Computed values

PET-MAD-S 1.6 (machine-learned potential) gives fluorite calcium difluoride a directionally averaged lattice thermal conductivity κL at 300 K of 8.770 W/mK and an average κL at 300 K (isotopically pure) of 8.810 W/mK. In the lab, it shows a thermal conductivity of 10 W/(m K) (fluorite, 273 K).

r2SCAN predicts that NaNCO in R3m (+2% biaxial strain in the (0001) plane) has a lattice parameter a of 3.632 Å, a unit-cell edge length c of 14.93 Å, a theoretical density of 1.898 g cm⁻³, a mean nearest-neighbour distance of 1.509 Å, a minimum first-shell distance around N of 1.187 Å and a longest N bond length in the first coordination shell of 1.187 Å. As measured, unstrained NaNCO (F5_1 type, R3m) has a density of 1.937 g/cm³. As measured, unstrained NaNCO (R3m) has a = 3.576, c = 15.1 Å.

PBEsol gives hexagonal TaMoN2 in P-6m2 (remark: doubtful) a bulk resistivity at room temperature of 34 μΩ·cm.

vdW-DF gives 3R-copper aluminum dioxide (P = 4 GPa) an average volume per atom of 10 Å³/atom. Experimentally, CuAlO2 (R-3m) at ambient pressure has a volume of 10.04 Å³/atom (diffraction).

PBE gives α-Sn in Fd-3m an average volume per atom of 37 Å³/atom. As measured, Sn (Fd-3m) has a volume of 34.19 Å³/atom (diffraction).

LDA gives Ta2MoN3 in P-6m2 an electronic density of states near the Fermi level (within about 0.2 eV) of 0.383 states/eV per atom.

Stillinger-Weber (force field) predicts that Zn4Te3Se in P-43m has a transverse elastic wave velocity in the polycrystal of 2.148 km/s and a Debye temperature from elastic constants of 239.1 K.

PBEsol predicts that cubic InN (indium mononitride) in F-43m has a lattice parameter a of 4.989 Å, a theoretical density of 6.891 g cm⁻³, a mean nearest-neighbour distance of 2.160 Å and an average distance from N to its 4 nearest neighbors of 2.160 Å. In the lab, it shows a = 4.98 Å (3C, 298 K) and a density of 6.97 g/cm³ (cubic, X-ray).

PBE gives bcc elemental rubidium an electronic density of states near the Fermi level (within about 0.2 eV) of 0.892 states/eV per atom, a Fermi velocity averaged over the Fermi surface of 7.283 10⁵ m/s, a free-carrier plasma energy averaged over all directions of 3.812 eV and a direction-averaged ρλ of 24.71 10⁻¹⁶ Ω m². In experiments on it, the plasma energy is 3.65 eV (from optical plasma edge, core polarisation neglected).

PBEsol predicts that hexagonal NiSe (nickel monoselenide) in P6_3/mmc (at the lattice parameters of NiS) has a Debye temperature from elastic constants of 310.9 K.

PBE gives hexagonal LiBC (lithium borocarbide) in P6_3/mmc (+0.5% uniaxial deformation along [1-100]) an E_strain of 0.328 meV/atom and a uniaxial normal stress (compression negative) of 3.093 GPa.

PBE gives cubic NbN (niobium(III) nitride) in Fm-3m (remark: doubtful: it includes the strain energy of another functional's geometry) a ΔEf of -1.0 eV/atom. Experiment gives NbN (hexagonal) a formation enthalpy of -55.9 kcal/mol (298 K).